Calculated properties

- GaCuSiSe$_{4}$ (space group I$\bar{4}$): PBEsol formation enthalpy -0.4 eV atom⁻¹
- Ir$_{3}$Si (space group P4/mmm): HSE06 K$_{0}$ 330 GPa
- NiPt5Fe2 (space group I4/mmm): HSE06 magnetic moment per atom 1.4 μ_B/atom
- Cu3NbSeTe3 (space group R3m): r2SCAN volume per atom 26 Å3/atom
- LaCd (space group Cmcm): r2SCAN formation enthalpy -0.3 eV atom⁻¹
- ZnCaAsH (space group R$\bar{3}$m): PBEsol (remark: without LO-TO splitting) highest Γ-point phonon frequency 1297 cm^-1
- Co$_{4}$YMg (space group F$\bar{4}$3m): r2SCAN magnetic moment per atom 0.9 μ_B/atom
- Ti$_{4}$GePN$_{2}$ (space group P$\bar{6}$m2): PBEsol calculated E$_{gap}$ 0.0 eV
- TaNb3Au (space group Cm): PBEsol K$_{0}$ 193 GPa
- AgK$_{3}$C$_{4}$N$_{4}$ (space group R3c): PBEsol calculated E$_{gap}$ 4.5 eV
- CaBi2S4 (space group C2/m): LDA hole effective mass (harmonic mean over directions) 0.767 m_e, highest Gamma-point phonon wavenumber of the calculated cell 269.5 cm^-1
- NbHfTa$_{2}$C$_{2}$ (space group P$\bar{1}$): vdW-DF2 (remark: doubtful: this method may have relaxed the cell to another structure than the given one) average DOS within approximately ±0.4 eV of the Fermi level 0.566 states/eV per atom
- Si4Ge3Sn (space group R3m): r2SCAN+SOC volume per atom 23 Å3/atom
- Pb4SeS2Te (space group Pmmm): PET-MAD-S 1.6 (machine-learned potential) formation enthalpy -0.6 eV atom⁻¹
- Ge9Sn5 (space group R3m): PBEsol (remark: doubtful; metallic, and in good metals electrons carry most of the heat; the lattice part leaves out scattering by electrons, so may be too high) lattice thermal conductivity κ$_{L}$ along c at 300 K 12.68 W/m·K
- WMgSe$_{4}$ (space group P2/c): r2SCAN volume per atom 24 Å3/atom
- ScGa$_{2}$AsS$_{3}$ (space group Cm): HSE06 calculated E$_{gap}$ 1.8 eV
- MoSi2-type PdTi$_{2}$: r2SCAN+D3(BJ) volume per atom 16 Å3/atom; vs observed: volume 16.00 Å³/atom (diffraction)
- ScKS$_{2}$ (space group P$\bar{3}$m1): HSE06 calculated E$_{gap}$ 2.9 eV
- Co$_{4}$CuFeSc$_{2}$C$_{2}$ (space group I4/mmm), at 4 GPa: vdW-DF3-opt1 volume per atom 11 Å3/atom
- Mg3Hf5ZrN3 (space group Cm): PBEsol formation enthalpy -0.9 eV atom⁻¹
- GaTlLi$_{2}$Te$_{4}$ (space group I$\bar{4}$): PBEsol minimum optical phonon frequency ω$_{min}$ at the Γ point (imaginary modes negative) 34.72 cm^-1
- IrB$_{3}$ (space group P$\bar{6}$m2): PET-OMat-S (machine-learned potential) volume per atom 9 Å3/atom
- InAuBa$_{2}$O$_{4}$ (space group P4/mmm): PBEsol calculated E$_{gap}$ 1.5 eV